Simulation summary

formula, symmetry, method, remark, result, experimental value
NaPbScF6, P-31c, r²SCAN, -, "electrons per atom (filled shells, Pb 6s) 1.9; band centre from the valence band top (filled shells, Pb 6s) -4.14 eV; electrons per atom (filled shells, Pb 6p) 0.6; band centre from the valence band top (filled shells, Pb 6p) -3.30 eV; electrons per atom (filled shells, Sc 3d) 1.0; band centre from the valence band top (filled shells, Sc 3d) -3.15 eV", -
orthorhombic Ba5Ta2O10, Cmc21, r2SCAN + SOC, -, valence spin splitting 4 meV; conduction spin splitting 0.00 meV; conduction spin splitting coefficient α 0.08 eV Å, -
CuHgSI, Pna21, r2SCAN+rVV10, -, field gradient Vzz (Cu) -2.93 ×10²¹ V/m²; field gradient's asymmetry (Cu) 0.98; quadrupole coupling size (Cu) 15.6 MHz; highest NQR line (Cu) 8.94 MHz; field gradient Vzz (S) -9.98 ×10²¹ V/m²; field gradient's asymmetry (S) 0.32, -
tetragonal Y2AgO2, I4/mmm, r²SCAN, -, permittivity at 633 nm (ε1) 1.6; permittivity at 633 nm (ε2) 2.1, -
hexagonal BaPd2Al9, P6/mmm, r²SCAN, -, permittivity at 633 nm (ε1) -3.4; permittivity at 633 nm (ε2) 42, -
tetragonal MnPt9Zn2, P4/mmm, r²SCAN, -, magnetisation 0.27 T; spin polarisation at Fermi level 6 %, -
monoclinic TiTa5Nb4, C2/m, r²SCAN, -, colour CIELAB (L*) 73; colour CIELAB (a*) 6; colour CIELAB (b*) -3; colour CIELAB (C*) 7, -
triclinic NaNpH2Cl8, P-1, r2SCAN+rVV10, -, mean Bader charge (Na) 0.89 e; mean Bader charge (Np) 2.37 e; mean Bader charge (H) 0.35 e; mean Bader charge (Cl) -0.50 e, -
monoclinic Ca4AuIn, P21/m, r²SCAN, -, interband ε2 (0.5 eV) 80; interband ε2 (0.75 eV) 45; interband ε2 (1 eV) 28; interband ε2 (1.25 eV) 22; interband ε2 (1.5 eV) 18; interband ε2 (2 eV) 11, -
orthorhombic Ti5VNi4, Pmma, r²SCAN, -, field gradient Vzz (V) 3.14 ×10²¹ V/m²; field gradient's asymmetry (V) 0.83; quadrupole coupling size (V) 3.95 MHz; highest NQR line (V) 0.784 MHz, -
orthorhombic Sr4PtAu3, Pmm2, r²SCAN, -, calculated band gap 0.0 eV, -
TlCaYCl6, P-31c, r2SCAN+rVV10, -, field gradient Vzz (Tl) 0.76 ×10²¹ V/m²; field gradient's asymmetry (Tl) 0.00; field gradient Vzz (Ca) 0.35 ×10²¹ V/m²; field gradient's asymmetry (Ca) 0.00; quadrupole coupling size (Ca) 0.350 MHz; highest NQR line (Ca) 0.075 MHz, -
cubic Nd6Mg23C, Fm-3m, r²SCAN, -, volume 25 Å³ per atom, "volume = 25.16 Å³/atom (298 K, diffraction)"
Sr2Au3Sn6, P-62m, r²SCAN, "metallic, and in good metals electrons carry most of the heat", bulk over shear modulus 3.74; longitudinal sound speed 3.12 km/s; transverse sound speed 1.39 km/s; mean sound speed 1.57 km/s; Debye temperature 155 K; minimum lattice thermal conductivity 0.36 W/(m K), -
cubic Ni20Zn3B6, Fm-3m, r²SCAN, -, "electrons per atom (filled shells, Ni 3d) 8.8; band centre from the Fermi level (filled shells, Ni 3d) -1.99 eV; electrons per atom (filled shells, Zn 3d) 10; band centre from the Fermi level (filled shells, Zn 3d) -7.13 eV; electrons per atom (filled shells, B 2p) 2.8; band centre from the Fermi level (filled shells, B 2p) -4.69 eV", -
C13H13FN2O3, P-1, HSE06, -, calculated least direct gap 3.34 eV; calculated band gap with spin-orbit coupling 3.28 eV, -